Computed values

formula, space group, case, method, remark, result, observed
half-Heusler BiLaPd, -, -, DFT (r2SCAN), -, cohesive energy 4.54 eV per atom, -
KO10V4, Cmcm, -, LAK, -, spin moment of V 0.27 μB, -
NiO4W, P2/c, -, PBE+D3, -, spin moment of Ni 1.49 μB, "ordered moment = 2.25 μB (single crystal, for Ni, single-crystal neutron diffraction)"
CInTi2 MAX phase, -, -, SCAN, "the same as without the splitting, since it is a metal in SCAN", highest phonon at Γ with LO-TO splitting 642 cm⁻¹, -
scheelite-type O4PbW, -, -, vdW-DF-cx, -, elastic constant C33 94.9 GPa; elastic constant C44 25.0 GPa; elastic constant C66 42.1 GPa, -
CaN2Zn2, P-3m1, -, BEEF-vdW, -, formation energy -0.35 eV per atom, -
hexagonal Na3Sb, P63/mmc, -, hybrid DFT (HSE06), -, formation energy -0.51 eV per atom, "formation enthalpy = -47.2 kcal/mol (Na3Bi type, 298 K)"
As2Zn3, P4_2/nmc, -, r2SCAN0, -, lattice constant a 8.321 Å; lattice constant c 11.721 Å, "a = 8.32, c = 11.76 Å (Zn3P2 type)"
double perovskite Ba2O6WZn, -, -, HSEsol, -, lattice constant a 8.043 Å, a = 8.116 Å
C15 Co2Zr, -, -, revPBE+D3, -, magnetic moment 0.00 μB per atom, -
beta-brass (CuZn), Pm-3m, -, DFT (r2SCAN), -, longitudinal speed of sound 4.68 km/s; Debye temperature 282 K, Debye temperature = 299 K
Cu4O3, I4_1/amd, -, r2SCAN+rVV10, -, volume 11.7 Å³ per atom, volume = 12.09 Å³/atom (diffraction)
skutterudite CoSb3, -, -, r2SCAN+D3, -, elastic constant C33 210 GPa; elastic constant C44 58.8 GPa; elastic constant C66 58.8 GPa, -
monoclinic As2Zn, -, -, revPBE, -, lattice constant a 9.467 Å; lattice constant b 7.856 Å; lattice constant c 8.206 Å; cell angle β 102.54 degrees, "a = 9.287, b = 7.691, c = 8.01 Å (X-ray diffraction, on the paper's own axes)"
Ga4Mn, Im-3m, -, SCAN, in its own antiferromagnetic order, magnetic moment 0.00 μB per atom, -
CdCl2-type Cl2Co, R-3m, -, hybrid DFT (HSE06), "of the electrons alone, at long wavelengths", refractive index 1.72; birefringence 0.271, refractive index = 1.51 (at 630 nm)
AlVTe2O8, P21/c, -, optB86b-vdW, -, lattice constant a 7.866 Å; lattice constant b 4.832 Å; lattice constant c 17.606 Å; cell angle β 113.22 degrees, "a = 7.935 Å (298 K, X-ray diffraction, on the paper's own axes)"
diopside (CaMgO6Si2), -, -, "PBEsol, Reuss's bound at 300 K, on the crystal relaxed again in that", -, bulk modulus 95 GPa, bulk modulus = 113 GPa (diopside)
α-SeSn, Pnma, -, RPBE, -, isotropic shear modulus 7.45 GPa; isotropic Young's modulus 17.5 GPa; isotropic Poisson's ratio 0.173; elastic constant C11 7.4 GPa; elastic constant C12 -0.4 GPa; elastic constant C13 2.4 GPa, "shear modulus = 9.7 GPa (ultrasonic pulse echo), Young's modulus = 26.4 GPa (ultrasonic pulse echo), Poisson's ratio = 0.22 (α)"
BiSeI, Pnma, -, B3LYP, it relaxed far from the starting structure, calculated band gap 2.65 eV, optical gap = 1.3 eV (light polarised E parallel to c)
beta-MnS, -, -, optB88-vdW, in its own antiferromagnetic order, magnetic moment 0.00 μB per atom, -
rock-salt SrTe, -, geometry from r2SCAN plus rVV10 nonlocal correlation, LC-ωPBE, -, calculated band gap 6.78 eV, smallest direct gap = 3.6 eV (optical spectroscopy)
CaSi2B2O8, Pnma, -, DFT-PBEsol, -, volume 10.5 Å³ per atom, "volume = 10.45 Å³/atom (298 K, diffraction)"
orthorhombic S2Si, -, -, RPBE, it relaxed far from the starting structure, volume 40.3 Å³ per atom, volume = 24.65 Å³/atom (diffraction)
siderite (CFeO3), -, -, "rVV10, under hydrostatic pressure", -, bulk modulus 112 GPa, bulk modulus = 117 GPa
C16 Zr2Ni, I4/mcm, -, r2SCAN0, -, spin moment of Ni 0.47 μB, -
wurtzite OZn, -, -, revPBE+D3, -, longitudinal speed of sound 5.71 km/s; transverse speed of sound 2.56 km/s; Debye temperature 374 K, "longitudinal speed of sound = 6400 m/s, or 6.4 km/s (hexagonal, point group 6mm, single crystal, extensional mode), transverse speed of sound = 2.84 km/s (293 K), Debye temperature = 440 K (calorimetric, adiabatic calorimetry below 20 K)"
crednerite CuMnO2, -, -, HSEsol, -, elastic constant C33 420 GPa; elastic constant C44 28.0 GPa; elastic constant C66 50.1 GPa, -
Ni3Si, Pm-3m, -, vdW-DF3-opt2, -, elastic constant C33 324 GPa; elastic constant C44 134 GPa; elastic constant C66 134 GPa, -
AsCeRh, Pnma, -, revPBE+D3, -, magnetic moment 0.00 μB per atom, -
ZB AsGa, -, single point on the r2SCAN geometry, r2SCAN with independent particles and G0W0's gap, at long wavelengths, refractive index 3.23; birefringence 0.000, refractive index = 3.3 (298 K)
B20 FeSi, -, -, r2SCAN-L, -, spin moment of Fe 0.00 μB, -